DFT results

HSE06 hybrid DFT predicts that Mg₃ZnSeTe₃ [P3m1] has a computed direct band gap of 2.429 eV and an optical transition energy (median) of 5.913 eV.

SOGGA11 predicts that Ca5Bi2O2 [P4/mmm] (+2.4% biaxial strain in the (001) plane) has a computed direct band gap of 1.225 eV.

DD-r²SCANH predicts that Ca2Al2Se3Te2 [P-3m1] has a computed direct band gap of 3.205 eV.

r2SCAN meta-GGA gives monoclinic Cu₂SiS₃ [Cc] a computed direct band gap of 1.652 eV. Experiment gives Cu2SiS3 (Cc) a band gap of 2.56 eV (powder).

DFT (PBEsol) predicts that SrZrSe₃ [Pnma] (+1% uniaxial deformation along [001]) has a computed direct band gap of 0.310 eV.

MVS predicts that rock-salt CdO has a computed direct band gap of 1.640 eV. When it is measured, the smallest direct gap is 2.28 eV (100 K, thermoreflectance).

DFT (PBEsol) gives PbSnO3 [I4/mcm] (-0.75% biaxial strain in the (001) plane) a computed direct band gap of 2.203 eV. When unstrained PbSnO3 (Fd-3m) is measured, the band gap is 2.8 eV (powder, UV-vis diffuse reflectance).

GW (G₀W₀@r²SCAN) predicts that C₁₀H₁₆N₂O₈Pd [P1] (at 1 GPa) has a computed direct band gap of 5.470 eV.

HSE06 hybrid DFT gives K2TeBr4I2 [C2/m] a computed direct band gap of 2.792 eV and a hole effective mass (harmonic mean over directions) of 1.576 m_e.

DFT-LDA predicts that C₆Br₄O₆Ru₂ [C2/m] (+3.6% shear deformation between [100] and [010]) has a computed direct band gap of 2.162 eV.

CAM-B3LYP predicts that Al₂PSb [Pmc2₁] has a computed direct band gap of 4.146 eV.

PBE0 predicts that Pb3Zn4Se7 [Cm] has a computed direct band gap of 2.492 eV.

sX-LDA gives gamma-Ca2SiO4 [Pnma] a computed direct band gap of 5.608 eV.

HSE06+D3 gives Nb₂Se₉ [C2/c] a computed direct band gap of 1.648 eV.

r2SCAN meta-GGA gives chalcopyrite CdGeAs2 [I-42d] (-3.6% biaxial strain in the (100) plane) a computed direct band gap of 0.177 eV. Measurements on unstrained CdGeAs2 (I-42d) find a band gap of 0.57 eV.

HSEsol predicts that C₄H₆N₄O₃Se₂ [P1̄] (keeping the C₄H₆N₄O₃S₂ lattice) has a computed direct band gap of 4.044 eV and a hole effective mass (harmonic mean over directions) of 3.487 m_e.